{"compound": "CsScNb2O7", "space_group": "P4/mmm", "method": "GGA-PBE", "hole mass (harmonic mean over directions) [m_e]": 1.355}
{"compound": "SiPd", "space_group": "P6₃/mmc, No. 194", "method": "SevenNet-l3i5 (machine-learned potential)", "formation energy [eV per atom]": -0.4, "observed": "SiPd (Pnma): formation enthalpy -57.8 kJ/mol, or -0.3 eV/atom"}
{"compound": "tungsten dinitride (WN₂)", "space_group": "P6̄m2, No. 187", "system": "uniaxial ε_[11̄00] = +2%, ε⊥ = 0", "method": "GGA-PBE", "static dielectric constant": 14}
{"compound": "VNbO₄", "space_group": "I4̄m2, No. 119", "system": "+1% biaxial strain parallel to (100)", "method": "MACE-MPA-0 (machine-learned potential)", "volume [Å³ per atom]": 13}
{"compound": "Rb₄TiPtBr₁₂", "space_group": "P3̄m1, No. 164", "method": "GGA-PBE", "calculated band gap [eV]": 1.3}
{"compound": "rutile titanium dioxide", "system": "+3.6% biaxial strain parallel to (001)", "method": "SevenNet-0 (machine-learned potential)", "energy relative to the unstrained cell [meV/atom]": 24.27, "mean in-plane stress, positive in tension [GPa]": 9.374}
{"compound": "γ-copper(I) bromide", "method": "PBE+D3", "bulk modulus [GPa]": 53, "observed": "bulk modulus 36.6 GPa (powder, high-pressure neutron diffraction)"}
{"compound": "PbSnCl₄", "system": "ultrathin sheet, uniaxial ε = +1% along the shortest lattice translation", "method": "GGA-PBEsol", "electron affinity [eV]": 4.4}
{"compound": "Ti₄CN₃", "space_group": "P3̄m1, No. 164", "method": "MACE-MPA-0 (machine-learned potential)", "lowest optical phonon at the zone centre (negative if imaginary) [cm⁻¹]": 100.6}
{"compound": "BaSe2", "space_group": "I4/mmm", "method": "HSE03", "calculated smallest direct gap [eV]": 1.937}
{"compound": "Bi₂Sb₄Te₉", "system": "ultrathin sheet, ε_biax = -1% in plane", "method": "rSCAN", "ionization potential [eV]": 5.3}
{"compound": "CdCl2-type nickel chloride", "system": "pressurized to 4.5 GPa", "method": "PBE+D3(BJ)", "lowest optical phonon at the zone centre (negative if imaginary) [cm⁻¹]": 186.8}
{"compound": "B2 MnPd", "method": "SCAN", "density of states within about 0.4 eV of the Fermi level [states/eV per atom]": 0.484}
{"compound": "GeCN2O", "space_group": "P21", "system": "+1.5% shear strain between [100] and [010]", "method": "GGA-PBEsol", "mean distance to the nearest neighbour [Å]": 1.511, "shortest distance from N to its first shell of neighbours [Å]": 1.443, "longest distance from N to its first shell of neighbours [Å]": 1.474}
{"compound": "In2Ga2AsSb3", "space_group": "Imm2", "system": "at 0.5 GPa", "method": "PBE+D3(BJ)", "density of states within about 0.2 eV of the Fermi level [states/eV per atom]": 0.482}
{"compound": "Th2Au", "space_group": "I4/mcm", "method": "GGA-PBEsol", "lowest optical phonon at the zone centre (negative if imaginary) [cm⁻¹]": 42.55}
{"compound": "t-tellurium", "system": "+1% biaxial strain parallel to (0001)", "method": "PBE+D3(BJ)", "lowest optical phonon at the zone centre (negative if imaginary) [cm⁻¹]": 81.05}
{"compound": "Cd₂SnCuO₄", "space_group": "P4mm, No. 99", "method": "r2SCAN+D3(BJ)", "volume [Å³ per atom]": 14}
{"compound": "MgCd₂ZnO₄", "space_group": "Pm, No. 6", "system": "+1.8% shear, axes [100] and [010]", "method": "MACE-MPA-0 (machine-learned potential)", "energy relative to the unstrained cell [meV/atom]": 0.375, "shear stress [GPa]": 0.462}
{"compound": "Ru2Rh", "space_group": "Cmcm", "system": "-2% biaxial strain in the (100) plane", "method": "r²SCAN", "lattice constant a [Å]": 8.241, "lattice constant b [Å]": 4.594, "lattice constant c [Å]": 4.201, "density [g/cm³]": 12.74, "mean distance to the nearest neighbour [Å]": 2.607, "shortest distance from Rh to its first shell of neighbours [Å]": 2.614}
{"compound": "Sc₃InGa₂N₆", "space_group": "C2, No. 5", "system": "using the Sc₃InAl₂N₆ cell parameters", "method": "HSE", "calculated band gap [eV]": 2.9}
{"compound": "NdLaCo₁₀", "space_group": "Pmmm, No. 47", "system": "-1.5% biaxial strain parallel to (100)", "method": "GGA-PBE", "volume [Å³ per atom]": 14}
{"compound": "YSc2Ga2N5", "space_group": "R-3m", "method": "PET-OMat-S (machine-learned potential)", "bulk modulus [GPa]": 180}
{"compound": "wurtzite GaP", "space_group": "P63mc", "system": "+2% biaxial strain in the (10-10) plane", "method": "GFN1-xTB (tight binding)", "remark": "without LO-TO splitting", "highest zone-center phonon frequency [cm⁻¹]": 298, "observed": "unstrained GaP (F-43m): highest zone-centre phonon 364.2 cm⁻¹ (far-infrared ellipsometry)"}
{"compound": "BaFe2HfO6", "space_group": "R3", "method": "LDA+U", "largest spin moment on one atom [μB]": 4.070}
{"compound": "ScCu₂AlO₄", "space_group": "P3̄m1, No. 164", "method": "DFT-LDA", "static dielectric constant": 11}
{"compound": "PdNiGe", "space_group": "P6₃/mmc, No. 194", "method": "GGA-PBEsol", "volume [Å³ per atom]": 13}
{"compound": "Co₂Ni₂PbGe", "space_group": "P3m1, No. 156", "method": "DFT-LDA", "volume [Å³ per atom]": 13}
{"compound": "cadmium titanate (CdTiO₃)", "space_group": "R32, No. 155", "method": "GGA-PBE", "volume [Å³ per atom]": 12, "observed": "CdTiO3 (Pna21): volume 11.03 Å³/atom (diffraction)"}
{"compound": "sodium hexafluorophosphate (NaPF₆)", "space_group": "Fm3̄m, No. 225", "method": "GGA-PBE", "calculated smallest direct gap [eV]": 7.064}
{"compound": "Li₂ZnGe", "space_group": "F4̄3m, No. 216", "method": "AM05", "volume [Å³ per atom]": 14, "observed": "volume 14.28 Å³/atom (diffraction)"}
{"compound": "ScB₂P₃", "space_group": "Cmcm, No. 63", "method": "rev-vdW-DF2", "calculated band gap [eV]": 0.0}